First-principles data

According to PBEsol, FeIr<sub>4</sub>La<sub>2</sub>Si<sub>3</sub> (P-4m2) (remark: not the ground state) has a volume per atom of 17.2 A^3/atom.
At the PET-MAD-S 1.6 (machine-learned potential) level, PbS<sub>8</sub>SrW<sub>2</sub> (I-4) shows a volume per atom of 25.8 A^3/atom.
At the PBEsol level, Ag3In5 (Pmmm) shows a volume per atom of 21.2 A^3/atom.
At the PBEsol+D3(BJ) level, half-Heusler MgCuSb (F-43m) (+1.5% biaxial strain in the (001) plane) shows a volume per atom of 18.9 A^3/atom. Experiment gives unstrained MgCuSb (F-43m) a volume of 19.55 Å³/atom (diffraction).
At the r²SCAN level, AlBMn (C2/m) shows a volume per atom of 10.3 A^3/atom.
At the PBEsol level, Mo<sub>4</sub>N<sub>4</sub>Zr (I4/m) shows a volume per atom of 10.9 A^3/atom.
At the BEEF-vdW level, Pb2AlNbO6 (Fm-3m) shows a volume per atom of 12.5 A^3/atom.
According to PBEsol, PdAg2S (Cmcm) has a volume per atom of 16.5 A^3/atom.
At the PBEsol level, Ga<sub>4</sub>HgInSe<sub>8</sub> (P-42m) (biaxially strained by +0.5% in the (001) plane) shows a volume per atom of 25.8 A^3/atom.
At the r²SCAN level, Cu<sub>7</sub>Rh (Fm-3m) (biaxially strained by +2% in the (001) plane) shows a volume per atom of 11.9 A^3/atom.
At the SevenNet-0 (machine-learned potential) level, SrFeRuO6 (P-31m) shows a volume per atom of 13.7 A^3/atom.
At the r²SCAN level, Bi<sub>2</sub>GeS<sub>2</sub>Te<sub>2</sub> (Pmm2) (at p = 0.5 GPa) shows a volume per atom of 30.7 A^3/atom.
At the MACE-MPA-0 (machine-learned potential) level, Nb3MoRu2 (P4/mmm) (-1% biaxial strain in the (001) plane) shows a volume per atom of 16.3 A^3/atom.
At the TM level, Co<sub>3</sub>NiV<sub>2</sub> (C2) (remark: doubtful) shows a volume per atom of 11.1 A^3/atom.
At the OFR2 level, AlAsSSe<sub>3</sub> (P1) (-0.8% axial strain in the [010] direction) shows a volume per atom of 25.7 A^3/atom.
According to HSE06, Ag<sub>2</sub>CdS<sub>2</sub>SeSnTe (Cm) (+1.2% axial strain in the [010] direction) has a volume per atom of 27.9 A^3/atom.
According to PBEsol, CaIn2As2 (P63/mmc) has a volume per atom of 26.3 A^3/atom.
According to r2SCAN+D3(BJ), C<sub>10</sub>H<sub>4</sub>Cl<sub>5</sub>NO<sub>2</sub>S (P-1) (-2% axial strain in the [001] direction) has a volume per atom of 15.0 A^3/atom. Experiment gives unstrained C10H4Cl5NO2S (P-1) a volume of 15.86 Å³/atom (294 K, diffraction).
At the r²SCAN level, Ca<sub>3</sub>O<sub>3</sub>S<sub>4</sub>Ta<sub>2</sub> (P6<sub>3</sub>) shows a volume per atom of 18.6 A^3/atom.
According to r2SCAN+rVV10, ordered GeSe<sub>0.25</sub>Te<sub>0.75</sub> (Pmc2<sub>1</sub>) (biaxially strained by +1.5% in the (001) plane) has a volume per atom of 27.1 A^3/atom.
According to PET-OMAD-S (machine-learned potential), AlPt<sub>7</sub> (Fm-3m) (at p = 4 GPa) has a volume per atom of 14.6 A^3/atom.
According to PBEsol, wurtzite CdS (biaxially strained by -1% in the (10-10) plane) has a volume per atom of 24.6 A^3/atom. Experiment gives unstrained CdS (P63mc) a volume of 25.12 Å³/atom (diffraction).
At the rev-vdW-DF2 level, PdTaTe<sub>4</sub> (Cm) shows a volume per atom of 26.1 A^3/atom.
At the PET-OMAD-S (machine-learned potential) level, Al<sub>7</sub>Ti<sub>3</sub> (C2/m) (biaxially strained by -2.4% in the (001) plane) shows a volume per atom of 15.0 A^3/atom.